DFT results

r2SCAN run on CaV₄O₁₀ (space group No. 6), W_V (site 1 of 4), 1 in 8 (remark: doubtful) finished: substitution energy E_sub = 0.70 eV
PBEsol run on TlI3 (space group Pnma), (010) surface, 12.4 Å film finished: surface energy γ = 0.07 J m⁻²
r2SCAN run on ZrTaSn₂Se₈ (space group No. 10) finished: calculated E_gap = 0.00 eV
SevenNet-0 (machine-learned potential) run on Nb₂O₂F₃ (space group No. 15) finished: cell volume per atom = 13.7 Å3/atom; vs expt.: volume 12.79 Å³/atom (296 K, diffraction)
PBEsol run on Mg5MnS6 (space group C2/m), Bi substituting for Mn, 1 in 4 finished: highest spin moment of any atom = 4.149 μ_B
EAM (force field) run on Co₂Ni₂Cu₃ (space group No. 160) finished: stiffness matrix element C44 = 55.78 GPa, ν_VRH = 0.301
MACE-MPA-0 (machine-learned potential) run on Pb₄CdTe₅(100) (space group No. 12), 7.7 Å film finished: surface energy γ = 0.31 J m⁻²
PBEsol run on LaIr2GeSi (space group I4mm), (100) surface, 12.4 Å film finished: surface energy γ = 1.78 J m⁻²
PBEsol run on L12 Fe₃Pt, Ni_Fe, 1 in 24 finished: a-axis lattice constant = 3.671 Å, average of the 12 shortest interatomic distances from the doping site = 2.566 Å, relative change in volume per atom = -0.160 %
WC run on Ba₅V₅O₁₄ (space group No. 164), Br_O (2-fold site), 1 in 14 finished: electronic density of states near the Fermi level (within about 0.4 eV) = 0.387 states/eV per atom, spin polarization near EF = 65.91 %, net spin magnetization integrated over the cell = 7.886 μ_B, highest spin moment of any atom = 2.048 μ_B
PBEsol run on ordered ZnGa₁.₅Al₁.₅ (space group No. 12) finished: electronic density of states near the Fermi level (within about 0.4 eV) = 0.344 states/eV per atom
SevenNet-0 (machine-learned potential) run on PtPdTe₂Se₂ (space group No. 7) finished: formation energy per atom = -0.34 eV atom⁻¹
rev-vdW-DF2 run on ordered PtS₀.₈SeTe₀.₂ (space group No. 156), In_Pt (site 3 of 5), 1 in 15 (remark: doubtful: it includes the strain energy of another functional's geometry) finished: substitution energy E_sub = -0.03 eV
PBEsol+D3(BJ) run on BeCdSSe(112̄0) (space group No. 156), 13.3 Å film finished: electron affinity χ = 3.73 eV
optB88-vdW run on Ta2W2Se5Te3 (space group P1), neutral Se vacancy (site 4 of 5), 24-atom cell, from the pure elements (remark: doubtful: it includes the strain energy of another functional's geometry) finished: energy of formation = 2.73 eV
r2SCAN run on BaCaS2 (space group P63/mmc), Na substituting for Ca, 1 in 8 finished: substitution energy E_sub = 3.99 eV